Task: estimate the DFT (r2SCAN) result for Ba2RhNpS6 [C2/m].
Answer: mean Bader atomic volume of barium 26.9 Å3, mean Bader atomic volume of rhodium 13.8 Å3, mean Bader atomic volume of neptunium 17.6 Å3 and mean Bader atomic volume of sulfur 26.5 Å3

Task: estimate the DFT (r2SCAN) result for Y2RhIrAl [Imm2].
Answer: L* value 73, redness (a*) 5, b* (CIELAB color) 1 and C* 5

Task: estimate the r2SCAN shifted to the HSE06 gap result for NaPmCr2O8 [I-4m2].
Answer: static index of refraction (electronic only) 2.07, ε_inf 4.27, index of refraction at 589 nm 2.15, static electronic birefringence 0.121, optical birefringence at 589 nm 0.131 and V_d 16

Q: What does DFT (r2SCAN) give for Ca2CuGa3 [Cm]?
A: The stiffness matrix element C11 is 99.2 GPa, the stiffness matrix element C12 is 39.0 GPa, the stiffness matrix element C13 is 27.2 GPa, the stiffness matrix element C22 is 123 GPa, the stiffness matrix element C23 is 39.6 GPa and the stiffness matrix element C33 is 108 GPa.

Task: estimate the r2SCAN+rVV10 result for C14H9Cl2N3O3S [P-1].
Answer: average C Bader charge 0.22 e, average H Bader charge 0.19 e, average O Bader charge -0.74 e, average N Bader charge -0.76 e, average S Bader charge 0.09 e and average Cl Bader charge -0.22 e

Q: What does r2SCAN shifted to the HSE06 gap give for K3Sc(PO4)2 [P-3]?
A: The photon energy at which the direct absorption coefficient reaches 1 μm⁻¹ is 6.54 eV, the calculated absorption edge offset above E_g is 0.15 eV, the photon energy at which the direct absorption coefficient reaches 10 μm⁻¹ is 6.67 eV, the direct optical absorption coefficient α at λ = 589 nm is 0.00 per μm and the η_max of an ideal 0.5 μm thick solar cell (direct transitions only) is 0.0 %.

Task: estimate the DFT (r2SCAN) result for SrCaPdGa [Amm2].
Answer: L* value 81, redness (a*) -6, b* (CIELAB color) 2 and C* 7

Q: What does r2SCAN+rVV10 give for C7H7N3OS [P-1]?
A: The mean atomic volume is 10 Å^3/atom.
As measured, it has a volume of 10.38 Å³/atom (100 K, diffraction).

Q: What does r2SCAN+rVV10 give for K2SBr6 [Fm-3m]?
A: The m_e* (DOS) is 0.80 m_0, the conduction band effective density of states N_c at 300 K is 1.8e+19 cm^-3, the gap to the next-higher conduction band is 1.40 eV, the m_h* is 1.3 m_0, the m_h* (DOS) is 5.4 m_0 and the 300 K effective density of valence-band states N_V is 3.1e+20 cm^-3.

Q: What does r2SCAN shifted to the HSE06 gap give for RbPuV2O8 [C2/m]?
A: The static index of refraction (electronic only) is 1.94, the ε_inf is 3.75, the index of refraction at 589 nm is 2.02, the static electronic birefringence is 0.037, the optical birefringence at 589 nm is 0.019 and the photon energy at which the direct absorption coefficient reaches 1 μm⁻¹ is 2.83 eV.

Q: What does r2SCAN+rVV10 shifted to the HSE06 gap give for Rb3SbSe4 [Pnma]?
A: The static index of refraction (electronic only) is 2.14, the ε_inf is 4.58, the index of refraction at 589 nm is 2.33, the static electronic birefringence is 0.091, the optical birefringence at 589 nm is 0.180 and the photon energy at which the direct absorption coefficient reaches 1 μm⁻¹ is 2.63 eV.

Q: What does r2SCAN with spin–orbit coupling give for Ag3RhF6 [P2_1/c]?
A: The electronic band gap at the r2SCAN+SOC level is 1.33 eV.

Task: estimate the DFT (r2SCAN) result for Sc2Ni3IrSn4 [P-4m2].
Answer: V_zz at the Sc nucleus 0.98 ×10²¹ V/m², electric field gradient asymmetry η at the scandium nucleus 0.43, magnitude of the Sc quadrupole coupling constant 5.20 MHz and position of the highest-frequency peak in the scandium NQR spectrum 1.09 MHz

Task: estimate the DFT (r2SCAN) result for NaLaNb4O12 [I4/mmm].
Answer: basal-plane hole effective mass 2.8 m_0 and effective hole mass along the crystallographic c axis 5.1 m_0

Task: estimate the r2SCAN+rVV10 result for BiAsN [Cm].
Answer: mean Bader atomic volume of bismuth 38.0 Å3, mean Bader atomic volume of arsenic 27.9 Å3 and mean Bader atomic volume of nitrogen 20.2 Å3

Task: estimate the DFT (r2SCAN) result for Ca8In2Si [Immm].
Answer: mean atomic volume 32 Å^3/atom

Task: estimate the r2SCAN+rVV10 result for Rb2GaAlTe4 [Fddd].
Answer: magnitude of the Ga quadrupole coupling constant 2.10 MHz, position of the highest-frequency peak in the gallium NQR spectrum 1.06 MHz, V_zz at the Al nucleus -0.128 ×10²¹ V/m², electric field gradient asymmetry η at the aluminum nucleus 0.74, magnitude of the Al quadrupole coupling constant 0.453 MHz and position of the highest-frequency peak in the aluminum NQR spectrum 0.125 MHz

Q: What does DFT (r2SCAN) give for Sc2Cu2Al [P4/mbm]?
A: The R(450 nm) is 54 %, the R(550 nm) is 55 %, the R(633 nm) is 51 % and the R(650 nm) is 53 %.

Q: What does DFT (r2SCAN) give for Ag4Zn [I4/mmm]?
A: The ε′(633 nm) is -21 and the optical dielectric constant (imaginary part, 633 nm) is 3.5.

Q: What does r2SCAN shifted to the HSE06 gap give for Na3Ca2RuO6 [C2/m]?
A: The photon energy at which the direct absorption coefficient reaches 1 μm⁻¹ is 3.19 eV, the calculated absorption edge offset above E_g is 0.15 eV, the photon energy at which the direct absorption coefficient reaches 10 μm⁻¹ is 3.27 eV, the direct optical absorption coefficient α at λ = 589 nm is 0.00 per μm and the η_max of an ideal 0.5 μm thick solar cell (direct transitions only) is 1.9 %.

Q: What does DFT (r2SCAN) give for rubidium phosphate [Pnma]?
A: The electron effective mass along the c axis is 0.51 m_0, the m_e*[100] is 0.53 m_0 and the electron effective mass along the b axis is 0.54 m_0.

Q: What does DFT (r2SCAN) give for RbAgCeF6 [P312]?
A: The modulus of rigidity is 5.3 GPa, the Young's modulus (Y) is 14.5 GPa, the Poisson's coefficient ν is 0.38, the ρ_calc is 3.86 g/cc, the B is 17.7 GPa and the universal elastic anisotropy index is 3.3.

Task: estimate the r2SCAN+U result for Rb3PuO4(OH)2·H2O [P2_1/c].
Answer: valence band edge splitting ΔE_v between spin channels 0.25 eV and spin splitting between the conduction band edges 0.09 eV

Task: estimate the DFT (r2SCAN) result for eta-Fe5Si3.
Answer: max. atomic-sphere spin moment m_s 2.45 Bohr magnetons and relative energy of the lowest-lying non-altermagnetic spin structure (lowest altermagnet taken as zero) -225 meV per magnetic atom
As measured, Fe5Si3 (P63/mcm) has an ordered moment of 1.55 μB (Mn5Si3 type, for Fe, other of two inequivalent Fe sites).